(010)-oriented InScY$_{2}$N$_{4}$ surface [Cm, #8], 8.4 Å slab by PBE -> average nearest-neighbour interatomic distance 2.195 Å, distance between the top and bottom atomic planes of the slab 6.836 Å, minimum interatomic distance 2.022 Å
(001)-oriented clinopyroxene MgGeO$_{3}$ surface [C2/c, #15], 7.6 Å slab by LDA (remark: doubtful: the cells may differ in a second way, such as a distortion that only some of them made, so their differences needn't come from the stated change) -> calculated smallest valence-to-conduction band gap at the same k-point 1.657 eV [observed: bulk MgGeO3 (Pbca): optical gap = 5.68 eV (polycrystal, 295 K, diffuse reflectance)]
SnGe9 [Cm], neutral Ge vacancy (site 2 of 9), 30-atom cell, Sn-rich by r2SCAN -> E$_{f}$ 1.9 eV
zinc blende ZnS [F-43m, #216], neutral point defect O$_{\mathrm{i}}$, 32 atoms per supercell, pure elements as reference by SevenNet-0 (machine-learned potential) (remark: doubtful) -> E$_{f}$ 0.1 eV
chalcopyrite BeGeP$_{2}$ by PBEsol -> unit-cell parameter a 5.180 Å, lattice constant c 10.37 Å
Zr$_{3}$SiO$_{8}$ [Cmmm, #65], point defect Sb$_{\mathrm{Zr}}$ (site 2 of 2), 1-in-6 replacement by mBJ (remark: doubtful) -> total magnetic moment per cell 0.333 μB, highest spin moment of any atom 0.093 μB
Ge$_{2}$PBr, point defect I$_{\mathrm{Br}}$ in a sheet, 1-in-8 replacement by PBEsol -> unit-cell parameter a 3.735 Å, length of lattice vector b 4.428 Å, geometric thickness (center to center of the outermost atoms) 8.683 Å, average bond length at the dopant site (2 nearest neighbors) 2.858 Å, change in the in-plane area per atom 0.257 %
monoclinic Ga$_{2}$S$_{3}$ [Cc, #9] by PBE+D3(BJ) -> bulk elastic modulus 41 GPa [observed: bulk modulus = 47 GPa (powder, high-pressure X-ray diffraction)]
Al$_{2}$SeS, neutral point defect V$_{\mathrm{S}}$ in a sheet, 36 atoms/cell by PBE+D3 -> E$_{vac}$ − E$_{VBM}$ 5.6 eV
BiSb$_{3}$Te$_{6}$, neutral point defect V$_{\mathrm{Sb}}$ (site 2 of 3) in a sheet, 20 atoms/cell by AM05 (remark: doubtful: the moment doesn't fit the electron count, so bands are partly filled on this k-mesh) -> calculated maximum bandgap in the neighbourhood of the Fermi energy 0.720 eV, calculated energy gap between occupied and unoccupied states 0.000 eV
hcp Au [P63/mmc], neutral C interstitial, 36-atom cell, from the pure elements by PET-OMat-S (machine-learned potential) -> E$_{f}$ 3.7 eV
(11-20)-oriented Pb$_{5}$S$_{3}$SeTe surface [R3m, #160], 4.3 Å slab by PBEsol -> calculated smallest valence-to-conduction band gap at the same k-point 1.585 eV
galena (PbS) [Fm-3m], neutral S vacancy, 32-atom cell, S-rich by optB86b-vdW (remark: doubtful: it includes the strain energy of another functional's geometry) -> E$_{f}$ 2.5 eV
IrO$_{2}$, neutral point defect V$_{\mathrm{O}}$ in a sheet, 36 atoms/cell by PBEsol (remark: doubtful) -> work function Φ 6.3 eV
ScInGa2O6 [P-3m1], (10-10) surface, 11.5 Å film by PBEsol -> EA 4.5 eV
Pb$_{4}$Au [Ccce, #68] by PBE -> DOS within ~0.4 eV of E$_{F}$ 0.481 states/eV per atom